Computed values

cobalt monoaluminide (CoAl), (110)-cut slab, about 10 Å thick | DFT (PBE) | a 2.851 Å | cell parameter along the b axis 4.032 Å | average nearest-neighbor distance 2.439 Å | vertical distance between the top and bottom atoms 8.273 Å
rhombohedral In3GaO6 (R3) | DFT (PBE) | a 5.448 Å | c-axis length 14.43 Å
rhombohedral ScAl3O6 (R3) | DFT (PBE) | a 4.956 Å | c-axis length 13.36 Å
trigonal BaMg2P2 (P-3m1), Mg-site Cu, 1 in 12 | DFT (r2SCAN) | a 4.329 Å | c-axis length 7.602 Å | average of the 4 shortest interatomic distances from the doping site 2.536 Å | atomic volume change ΔΩ/Ω0 -1.456 %
orthorhombic GaAlNP (Pmc21) | DFT (PBEsol) | a 3.474 Å | cell parameter along the b axis 6.059 Å | c-axis length 5.700 Å | crystallographic density Dx 3.922 g cm⁻³ | average nearest-neighbor distance 2.047 Å | mean interatomic distance between gallium and its 2 nearest neighbouring atoms 1.988 Å
Hf2N2S (P-3m1), C substituting for N, 8.33% C | DFT (PBE) | a 3.597 Å | c-axis length 6.434 Å | average of the 4 shortest interatomic distances from the doping site 2.165 Å | atomic volume change ΔΩ/Ω0 0.616 %
trigonal Bi3Te2S (P-3m1) | PBE+D3(BJ) | a 4.323 Å | c-axis length 23.06 Å; vs expt.: a = 4.316, c = 23.43 Å (sulphotsumoite)
MgAu2TiGe2 (R3m), Si substituting for Ge (10-fold site), 1 in 8 | DFT (PBEsol) | a 4.279 Å | c-axis length 21.19 Å | average of the 10 shortest interatomic distances from the doping site 2.866 Å | atomic volume change ΔΩ/Ω0 -0.621 %
trigonal InGa2As2Sb (P3m1), As-site Te (next to 1 Ga and 3 In), 25% Te | DFT-LDA | a 4.201 Å | c-axis length 10.69 Å | average of the 4 shortest interatomic distances from the doping site 2.834 Å | atomic volume change ΔΩ/Ω0 5.426 %
rhombohedral Li4Mg3Cd (R-3m) | DFT-LDA | a 4.659 Å | c-axis length 22.89 Å
orthorhombic PtNiGe (Pmmn), Ni-site Cu, 12.5% Cu | DFT (PBEsol) | a 2.799 Å | cell parameter along the b axis 3.708 Å | c-axis length 7.951 Å | average of the 13 shortest interatomic distances from the doping site 2.657 Å | atomic volume change ΔΩ/Ω0 0.636 %
cubic NiCu2 (Fm-3m), Cu-site Ga, 1 in 16 | DFT (PBE) | a 5.509 Å | average of the 4 shortest interatomic distances from the doping site 2.364 Å | atomic volume change ΔΩ/Ω0 0.975 %
cubic lanthanum hexaboride (LaB6) (Pm-3m), B-site N, 1 in 24 | DFT (PBEsol) | a 4.114 Å | average of the 5 shortest interatomic distances from the doping site 1.694 Å | atomic volume change ΔΩ/Ω0 -1.266 %
stishovite (SiO2) (P42/mnm) | DFT (r2SCAN) | a 4.185 Å | c-axis length 2.669 Å | crystallographic density Dx 4.269 g cm⁻³ | average nearest-neighbor distance 1.760 Å | min. internuclear distance 1.760 Å; vs expt.: a = 4.173, c = 2.672 Å (stishovite, quenched from high pressure, X-ray diffraction), density = 4.2874 g/cm³ (stishovite, tetragonal, X-ray)
rhombohedral AlIn3NSb3 (R3m), N-site Se, under +1.2% of biaxial strain in the (0001) plane (on the ordered crystal's own axes), 1 in 4 | DFT (PBEsol) | a 8.587 Å | c-axis length 10.55 Å | mean nearest-neighbor distance dNN of the dopant site 2.544 Å | atomic volume change ΔΩ/Ω0 2.331 %
monoclinic Pt2Ni6GeSi3 (Pm), Si-site Ga (site 1 of 3), 1 in 6 | DFT (PBEsol) | a 5.292 Å | cell parameter along the b axis 3.745 Å | c-axis length 7.241 Å | average of the 10 shortest interatomic distances from the doping site 2.563 Å | atomic volume change ΔΩ/Ω0 0.541 %
rhombohedral Li2Pd4ZnSn (R-3m) | DFT (PBEsol) | a 4.315 Å | c-axis length 21.18 Å
PtSeS (P3m1), Sb substituting for S (site 2 of 3), 16.7% Sb | r2SCAN+D3(BJ) | a 3.676 Å | c-axis length 15.16 Å | average of the 3 shortest interatomic distances from the doping site 2.618 Å | atomic volume change ΔΩ/Ω0 -0.593 %
orthorhombic barium dichloride | DFT (PBEsol) | a 7.773 Å | cell parameter along the b axis 4.682 Å | c-axis length 9.359 Å | crystallographic density Dx 4.061 g cm⁻³ | average nearest-neighbor distance 3.087 Å | min. internuclear distance 3.036 Å; vs expt.: a = 7.878, b = 4.731, c = 9.415 Å (diffraction, on the paper's own axes), density = 3917 kg/m³
trigonal elemental sulfur (S) (P3121) | PBE+D3(BJ) | a 4.269 Å | c-axis length 4.432 Å | crystallographic density Dx 2.283 g cm⁻³ | average nearest-neighbor distance 2.088 Å | mean interatomic distance between sulfur and its 2 nearest neighbouring atoms 2.088 Å; vs expt.: S (rhombic α, Fddd): density = 2.07 g/cm³ (293 K)
nitratine (NaNO3) (R-3c) | DFT (PBEsol) | a 5.113 Å | c-axis length 16.44 Å | crystallographic density Dx 2.275 g cm⁻³ | average nearest-neighbor distance 1.488 Å | mean interatomic distance between sodium and its 6 nearest neighbouring atoms 2.395 Å; vs expt.: a = 5.07, c = 16.829 Å (soda niter (calcite type), 298 K, X-ray diffraction), density = 2.257 g/cm³ (G0_1 type)
monoclinic germanium(II) telluride (GeTe) (Cm), Ge-site C, under -1.5% of biaxial strain in the (11-20) plane, 1 in 16 | DFT (PBEsol) | a 7.102 Å | cell parameter along the b axis 4.137 Å | c-axis length 4.178 Å | average of the 6 shortest interatomic distances from the doping site 2.861 Å | atomic volume change ΔΩ/Ω0 -1.001 %
Sn3GeS8 (P2/m) | r2SCAN+D3(BJ) | a 8.580 Å | cell parameter along the b axis 3.597 Å | c-axis length 8.629 Å | crystallographic density Dx 4.278 g cm⁻³ | average nearest-neighbor distance 2.500 Å | angle between the a and c axes of the conventional cell 92.80 °
Ga3Al2P5 (Cm) | DFT (PBEsol) | a 6.676 Å | cell parameter along the b axis 3.855 Å | c-axis length 15.89 Å
CoCuSi4 (R-3m), Ag substituting for Cu, 1 in 4 | DFT (PBE) | a 3.881 Å | c-axis length 19.58 Å | average of the 8 shortest interatomic distances from the doping site 2.559 Å | atomic volume change ΔΩ/Ω0 3.214 %
rhombohedral HfNb3C4 (R-3m) | DFT (PBEsol) | a 3.171 Å | c-axis length 31.08 Å
tetragonal SrCo2As2 (I4/mmm) | DFT (PBEsol) | a 3.911 Å | c-axis length 11.47 Å | crystallographic density Dx 6.723 g cm⁻³ | average nearest-neighbor distance 2.488 Å | min. internuclear distance 2.305 Å; vs expt.: a = 3.935, c = 11.83 Å
In2TeSe (R3m), Zn substituting for In (next to 1 In and 3 Te), under -4.5% of biaxial strain in the (0001) plane (on the ordered crystal's own axes), 7.14% Zn | PBE+D3(BJ) | a 3.995 Å | c-axis length 25.85 Å | average of the 4 shortest interatomic distances from the doping site 2.628 Å | atomic volume change ΔΩ/Ω0 -1.432 %
orthorhombic HfTiSi2 (Pmc21) | DFT (PBE) | a 3.719 Å | cell parameter along the b axis 5.143 Å | c-axis length 6.749 Å | crystallographic density Dx 7.270 g cm⁻³ | average nearest-neighbor distance 2.538 Å | min. internuclear distance 2.432 Å
trigonal WMoS2Se2 (P3m1), Se-site P (site 1 of 4), 1 in 12 | PBE+D3(BJ) | a 3.213 Å | c-axis length 24.59 Å | average of the 3 shortest interatomic distances from the doping site 2.401 Å | atomic volume change ΔΩ/Ω0 -1.172 %
tetragonal CdTeMoO6 (P-421m) | PBE+D3(BJ) | a 5.297 Å | c-axis length 9.077 Å | crystallographic density Dx 5.632 g cm⁻³ | average nearest-neighbor distance 1.878 Å | average spacing between neighboring layers 9.077 Å; vs expt.: a = 5.286 Å (tetragonal), density = 5.59 g/cm³ (tetragonal, directly measured density)
anti-Th3P4-type La4Bi3 | DFT (PBE) | a 9.888 Å